We ran r2SCAN on L12 Ni$_3$Ge(110) in No. 221 and found that its WF is 4.7 eV.
We ran an optimally tuned hybrid with spin-orbit coupling on Li4ZnGe2Te3S4 in C2 and found that its theoretical bandgap is 3.1 eV.
When monoclinic PbSi$_2$O$_5$ in No. 14 is calculated with HSE06, the cell volume per atom is 16 Å³/atom.
When hexagonal Y$_7$Ga$_{16}$Sb(11$\bar{2}$0) in No. 191 is calculated with r2SCAN, the specific surface energy is 1.1 J m⁻².
When tetragonal Ni$_5$GaTe$_2$(001) in No. 139 is calculated with r2SCAN, the specific surface energy is 0.1 J m⁻².
When orthorhombic Li$_4$CdTe$_3$(111) in No. 20 is calculated with r2SCAN+rVV10, the specific surface energy is 0.4 J m⁻².
We ran r2SCAN+rVV10 on TlSc2S3 in P-3m1 and found that its crystallographic density D$_x$ is 5.01 g cm⁻³, its cohesive energy of the solid is 5.12 eV atom⁻¹ and its density of states at the Fermi level is 0.41 per eV per atom.
We ran r2SCAN on InPO4 in I41/amd and found that its E$_{form}$ is -2.2 eV atom⁻¹.
As measured, RbSm2CuS4 (Cmcm) has a volume of 24.17 Å³/atom (diffraction). When orthorhombic RbSm$_2$CuS$_4$ in No. 63 is calculated with r2SCAN, the cell volume per atom is 25 Å³/atom.
We ran r2SCAN+U+rVV10 on trigonal CuTcO$_4$(10$\bar{1}$0) in No. 152 (remark: perhaps lowered by a distortion) and found that its specific surface energy is 0.4 J m⁻².
In experiments on SiC (3C, F-43m), the smallest direct gap is 6.0 eV (298 K). In experiments on SiC (hexagonal, P63mc), the density is 3.17 g/cm³ (single crystal, specific gravity). When hexagonal carborundum in No. 187 is calculated with HSE06, the theoretical minimum direct band gap is 3.00 eV, the crystallographic density D$_x$ is 3.18 g cm⁻³ and the E$_{hull}$ (compound itself excluded from the hull) is 133 meV atom⁻¹.
We ran LDA on orthorhombic LiSi$_2$N$_3$ in No. 36 and found that its shear modulus is 124 GPa and its Young's modulus is 298 GPa.
When monoclinic phosphorus(III) oxide in No. 4 is calculated with HSE06, the theoretical minimum direct band gap is 3.63 eV.
We ran r2SCAN on orthorhombic Hf$_2$Mo$_2$SiO$_{12}$ in No. 60 and found that its magnetization M is 0.0 Bohr magnetons per atom.
We ran r2SCAN+D4 on orthorhombic LuSeCl in No. 59 and found that its E$_{form}$ is -2.3 eV atom⁻¹.
We ran HSE06 on monoclinic Pb$_{15}$ZnS$_{32}$ in No. 5 and found that its crystallographic density D$_x$ is 6.11 g cm⁻³ and its E$_{hull}$ (compound itself excluded from the hull) is 88 meV atom⁻¹.
We ran r2SCAN on monoclinic MgAl$_6$SiP$_8$ in No. 6 and found that its cell volume per atom is 21 Å³/atom.
When rhombohedral Cs$_2$La$_2$Te$_3$ in No. 166 is calculated with vdW-DF-cx, the magnetization M is 0.0 Bohr magnetons per atom.
When monoclinic Hf$_2$As$_4$O$_{13}$ in No. 4 is calculated with r2SCAN, the theoretical bandgap is 3.5 eV.
When orthorhombic Fe$_5$Co$_4$Si(151) in No. 65 is calculated with r2SCAN, the specific surface energy is 2.5 J m⁻².
We ran HSE06, as a correction to r2SCAN on double perovskite tricalcium tungstate(001) (remark: from the mean of two faces 0.9 eV apart; about 1.6 eV less on a face of like energy) and found that its HSE06 electron affinity is 1.76 eV and its ionization energy (HSE06) is 6.52 eV.
When monoclinic GaAlO$_3$ in No. 11 is calculated with r2SCAN, the bulk modulus is 192 GPa.
We ran r2SCAN on tetragonal Li$_2$TiN$_2$ in No. 137 and found that its bulk modulus is 109 GPa.
We ran r2SCAN+rVV10 on trigonal Ca$_2$Y$_2$Te$_5$ in No. 164 (element: Te) and found that its surface tellurium vacancy formation energy is 3.72 eV.